{"formula": "SnCo₂Mn", "sg": "#225", "xc": "mBEEF", "near-Fermi-level density of states (DOS, window half-width ≈ 0.2 eV) [states/eV per atom]": 0.529, "Fermi velocity averaged over the Fermi surface [10⁵ m/s]": 4.243, "spin polarisation in the vicinity of the Fermi level [%]": 0.19, "max. atomic spin moment m_s [μ_B]": 3.525, "experimental value": "ordered moment = 3.6 μB (L2_1, for Mn)"}
{"formula": "Al5P2As3", "sg": "Cm", "xc": "PBEsol", "formation enthalpy [eV per atom]": -0.5}
{"formula": "Al₆Ir₂CoTi₃", "sg": "#65", "xc": "r2SCAN", "average volume per atom [Å3/atom]": 14}
{"formula": "T′-CuLa₂O₄", "case": "-2.25% biaxial strain in the (100) plane, other dimensions held", "xc": "PBEsol", "remark": "without LO-TO splitting", "highest optical phonon frequency at Γ [cm⁻¹]": 523, "experimental value": "unstrained CuLa2O4 (Cmce): highest zone-centre phonon = 684 cm⁻¹ (10 K, infrared reflectance with Kramers-Kronig analysis)"}